Computed values

| Crystal | Space group | Case | Theory | Remark | Computed bandgap [eV] | observed |
|---|---|---|---|---|---|---|
| zincblende BeTe | - | - | HSE06 | - | 2.70 | band gap = 2.8 eV (zinc blende, 300 K, indirect, optical reflection) |
| Te4W3 | P63/m | - | HSE06 | - | 0.00 | - |
| CuIn2Sn2 | Fmm2 | - | LDA | - | 0.00 | - |
| MoV6 | R-3 | +3% biaxial strain in the (0001) plane | PBEsol | - | 0.00 | - |
| Hf2N2S | Immm | -3.6% uniaxial strain along [010] | HSE06 | - | 3.16 | - |
| Pt2S3Se3Ta | P3m1 | -2.4% uniaxial strain along [1-100] | LDA | - | 0.00 | - |
| GeNaSb | P63mc | -1% biaxial strain in the (0001) plane | vdW-DF-cx | - | 0.15 | - |
| InSe | Cm | - | evGW@r2SCAN | - | 1.42 | InSe (phase not stated): band gap = 1.26 eV (direct) |
| AsC2P3V4 | Pm | - | PBEsol+DMFT | - | 0.00 | - |
| Na2AuPO4 | I-42m | on the lattice of Na2AgPO4 | r2SCAN+D3(BJ)-ATM | - | 0.81 | - |
| Ti3Ru4Ta | Pmmm | - | vdW-DF3-opt1 | - | 0.00 | - |
| Ge4Hf3Sb4Zr | I4mm | at 4 GPa | PBEsol | - | 0.00 | - |
| CdZn2S3 | Cc | - | evGW0@PBEsol | - | 2.81 | - |
| C2Ge3La2SiW4 | I4mm | -1.6% uniaxial strain along [110] | HSE06 | - | 0.00 | - |
| YZrIr2Al | I-4m2 | +1.2% uniaxial strain along [001] | HSEsol+SOC | - | 0.00 | - |
| GaNiPdZr | F-43m | on the lattice of ZrPdNiSn | LDA | - | 0.00 | - |
| fcc Ca | Fm-3m | +3% uniaxial strain along [111] | HSEsol | - | 0.00 | unstrained Ca (Fm-3m): band gap = 0 eV (a metal, no gap) |
| AlIn2Mg | F222 | - | HSE12 | - | 0.00 | - |
| Be2P4PbSi | I-4 | - | r2SCAN | - | 0.20 | - |
| AlIrTiZn | F-43m | -3% uniaxial strain along [111], other dimensions held | HSE06 | - | 0.73 | - |
| Mg3CdSe4 | R-3m | on the lattice of Mg3ZnSe4 | LDA | - | 0.85 | - |
| Se7Sn5 | C2/m | - | HISS | doubtful | 0.22 | - |
| L12-ordered NiPt3 | - | +4.5% shear strain between [110] and [001] | HSE06 | - | 0.00 | - |
| NbSi | P213 | - | HSE06 | - | 0.00 | - |
| rhombohedral AlLaO3 | R-3c | - | vdW-DF-cx | - | 3.90 | band gap = 5.6 eV (single crystal, optical measurement) |
| Cu2GeLa6Se14Si | P3 | -3.6% uniaxial strain along [1-100] | r2SCAN0 | - | 3.24 | - |
| Ba2Co3IrAs4 | C222 | - | HSE06 | - | 0.00 | - |
| Br6Ga2Pb | R3 | -4.5% biaxial strain in the (0001) plane | HSE06+D3 | - | 3.69 | - |
| Ga2N2NbZr3 | P3m1 | on the lattice of Ti3NbGa2N2 | HISS | - | 0.00 | - |
| In5NP2As2 | R3m | at 1 GPa | HSEsol | - | 0.00 | - |
| AsTa | I41md | at 12 GPa | mBJ | - | 0.00 | - |
| Ca8N2P2SeTe | Amm2 | - | r2SCAN0 | - | 2.50 | - |